Simulation summary

* Co2AsTe2, ultrathin sheet, bilayer, 180° twist, Te on top of Co: PBEsol+DMFT maximum PM-phase persistent d-shell moment 0.093 μ_B, max. d-shell μ_inst 1.349 μ_B, mass enhancement factor 1.264
* Ag3Pt (Pm-3m): DFT (PBEsol) formation enthalpy 0.01 eV per atom
* SrCaMgH6 (P3m1), 1 + 1 superlattice: DFT (r2SCAN) effective mass of electrons 0.47 mₑ
* SnTiSe2S2 (P2/m, No. 10), 2:2 superlattice: rev-vdW-DF2 DOS near EF (about ±0.4 eV) 0.316 states/eV per atom
* TiTa (Pm-3m, No. 221), 1:1 superlattice: DFT (r2SCAN) volume 17.4 Å^3/atom
* InZrHfMg (Pmmm, No. 47), 2:2 superlattice: MVS DOS near EF (about ±0.4 eV) 0.771 states/eV per atom
* CdPb2Se3 (Immm, No. 71): hybrid DFT (HSE06) formation enthalpy -0.60 eV per atom
* Au5Ti (Cmmm, No. 65): MS0 DOS near EF (about ±0.4 eV) 0.517 states/eV per atom, spin polarization near the Fermi level 21.17 %, largest single-site spin moment (m_max) 0.754 μ_B
* PdPtFe2Si2 (P4mm, No. 99): MS0 volume 12.9 Å^3/atom
* V5Ta (P-3m1, No. 164): AM05 DOS near EF (about ±0.4 eV) 1.580 states/eV per atom
* Ti3Zr3CN2 (P31m, No. 157), 1:1 superlattice: MACE-MPA-0 (machine-learned potential) volume 14.6 Å^3/atom
* InSn (P4/nmm), 4 + 4 superlattice: HSE12s DOS near EF (about ±0.4 eV) 0.460 states/eV per atom
* ZnAuCa (Pnma, No. 62): r²SCAN+SOC DOS near EF (about ±0.4 eV) 0.494 states/eV per atom
* AuAgTi2 (Pmm2, No. 25), 1:1 superlattice: EAM (force field) volume 17.8 Å^3/atom
* Ni3Mo (Pm-3m, No. 221): DFT (PBEsol) volume 11.6 Å^3/atom; vs experiment: Ni3Mo (Pmmn): volume = 11.90 Å³/atom (diffraction)
* Zr4CuP (P4/mcc): MS-B86bl (remark: doubtful: it includes the strain energy of another functional's geometry) formation enthalpy -0.60 eV per atom